(100)-oriented orthorhombic Al2 As1 P1 surface (Pmn2<sub>1</sub>, #31), 5.9-Å-thick slab | LDA | IP 5.64 eV
rhombohedral Bi2 Ge1 Te4 (R-3m, #166), two-dimensional (2D) nanosheet, 2-layer | rev-vdW-DF2 | IP 5.04 eV
(11-20)-oriented alpha-germanium monotelluride surface (R3m, #160), 4.2-Å-thick slab | HSE06 | IP 4.89 eV
(11-20)-oriented rhombohedral Al2 C1 S1 surface (R3m, #160), 6.9-Å-thick slab | PBE | IP 4.85 eV
(0001)-oriented ilmenite-type LN surface, 18.9-Å-thick slab | optB88-vdW | IP 6.93 eV
monoclinic Ge1 S4 Sn1 (P2/m, #10), two-dimensional (2D) nanosheet, 3-layer | LDA | IP 6.49 eV
rhombohedral Bi1 In1 Se3 (R3m, #160), two-dimensional (2D) nanosheet, 2-layer | HSE06@PBE (remark: doubtful) | IP 5.56 eV
Cu2WP2Cl2, neutral P vacancy in a sheet, 28-atom cell | PBE (remark: doubtful) | IP 4.13 eV
GaTe (gallium(II) telluride), two-dimensional (2D) nanosheet | revPBE+D3(BJ) | IP 5.21 eV
α-CsCl (Pm-3m), (110) surface, 14.1 Å film | r2SCAN | IP 5.68 eV [experiment: CsCl (Pm-3m): ionisation energy 7.71 eV (photoelectric threshold)]
cubic Cu<sub>2</sub>O (copper(I) oxide) (Pn-3m, #224), (111) face, 9.8-Å-thick slab | HSEsol | IP 5.79 eV [experiment: ionisation energy 5.78 eV ((111) face, 90 K, 6 eV laser photoemission)]
monoclinic Hf3 S5 Se1 (Cm, #8), two-dimensional (2D) nanosheet, 2-layer | rVV10 | IP 6.13 eV
(010)-oriented orthorhombic Ge1 O4 Sn1 surface (Cmmm, #65), 9.8-Å-thick slab | PBE | IP 7.12 eV
(11-20)-oriented trigonal Al2 As1 Ga1 P2 surface (P3m1, #156), 3.9-Å-thick slab | PBE | IP 5.57 eV
CdZnSeTe (R3m), (11-20) surface, 4.3 Å film | optB88-vdW | IP 5.70 eV
orthorhombic PbBr<sub>2</sub> (lead(II) bromide) (Cmce, #64), two-dimensional (2D) nanosheet, 1 monolayer | HSE06@PBE | IP 7.56 eV
(11-20)-oriented hexagonal Fe1 La2 O6 Sc1 surface (P-6m2, #187), 7.6-Å-thick slab | PBE (remark: not the ground state) | IP 3.20 eV
(11-20)-oriented rhombohedral Ge2 S1 Te1 surface (R3m, #160), 8.0-Å-thick slab | HSE06@PBE | IP 4.99 eV
TiO<sub>2</sub> (titania), film with its surfaces parallel to the (100) planes, thickness ≈ 9 Å, S substituted for the outermost O | r2SCAN | IP 6.52 eV
(101)-oriented tetragonal Ca1 Cd1 F4 surface (P4/mmm, #123), 12.7-Å-thick slab | PBE0@PBE | IP 10.13 eV
(11-20)-oriented rhombohedral Cd3 S3 Se2 Zn2 surface (R3m, #160), 4.0-Å-thick slab | r2SCAN+D3(BJ) | IP 6.18 eV
B2NP (P3m1), (11-20) surface, 4.3 Å film | LDA | IP 5.64 eV
Ga2AlNP2 (Imm2), (100) surface, 7.3 Å film | PBE | IP 5.13 eV
GeSiO4 (C2221), (110) surface, 5.0 Å film | PBE | IP 8.61 eV